First-principles data

beta-H3KSi (space group Pnma)
functional: DFT (r2SCAN)
mass that the first step gives off as H2: 2.87 %

Ge2La3Pd2 (space group Immm)
functional: DFT (r2SCAN)
energy of formation: -0.9 eV/atom

MgO4TiV (space group Imma)
functional: r2SCAN+U
energy of formation: -2.9 eV/atom

ordered MgTe0.25Se0.75 (space group Pmn21)
functional: r2SCAN+rVV10
shear modulus: 16 GPa
Young's modulus: 42 GPa

wurtzite HgS, (11-20) slab
functional: r2SCAN+rVV10
surface energy: 0.3 J/m2

C15 HfW2, (110) slab
functional: DFT (r2SCAN)
surface energy: 3.3 J/m2

PS2Th3 (space group Immm)
functional: DFT (r2SCAN)
volume: 24 Å³/atom

B2 MnZn (space group Pm-3m)
functional: the RPA on formation and cohesion (on r2SCAN's orbitals)
cohesive energy by the RPA: 1.89 eV per atom

Ca6N3H2Br (space group P-3m1)
functional: hybrid DFT (HSE06)
theoretical least direct gap: 3.11 eV

TbCuSi2 (space group Cmcm)
functional: DFT (r2SCAN)
remark: 4f moments left out
net moment: 0.0 μB/atom

NiTa2O6 (space group P42/mnm)
functional: hybrid DFT (HSE06)
volume: 11 Å³/atom
experiment: volume = 11.33 Å³/atom (diffraction)

Al3Cr (space group I4/mmm), (112) slab
functional: DFT (r2SCAN)
work function: 4.2 eV

F2O9Pb2Ti4 (space group C2/m)
functional: r2SCAN+rVV10
bulk modulus: 135 GPa

MoN6Ti5 (space group P-3m1)
functional: DFT (r2SCAN)
density: 6.07 g/cm³
cohesive energy: 6.47 eV/atom
states at Fermi level: 0.467 per eV per atom

CaGd2O4 (space group Fd-3m)
functional: DFT (r2SCAN)
largest atomic moment: 6.86 μB
magnetisation: 0.00 T
lead of parallel spins over the best other order: -4 meV per magnetic atom

Cr2O7Sc2 (space group C2/m)
functional: r2SCAN+U
net moment: 0.0 μB/atom

Cd2Sn2Sb3N (space group C2)
functional: DFT (r2SCAN)
bulk modulus: 53 GPa

Co3MnSi4 (space group R3), (01-12) slab
functional: DFT (r2SCAN)
surface energy: 1.9 J/m2

Sc6SeTe2 (space group C2/m)
functional: DFT (r2SCAN)
volume: 23 Å³/atom

AlAs3Ca3 (space group Pnma)
functional: hybrid DFT (HSE06)
theoretical least direct gap: 1.35 eV

TiCu4Al (space group Cmmm)
functional: DFT (r2SCAN)
shear modulus: 61 GPa
Young's modulus: 162 GPa

Ni2O15V8 (space group C2/c)
functional: DFT (r2SCAN)
energy of formation: -2.4 eV/atom

Ba4OP2 (space group Pbca), NSP calculation
functional: DFT (r2SCAN)
volume: 32 Å³/atom

Ba3NiRuOsO9 (space group P-3m1)
functional: DFT (r2SCAN)
volume: 13 Å³/atom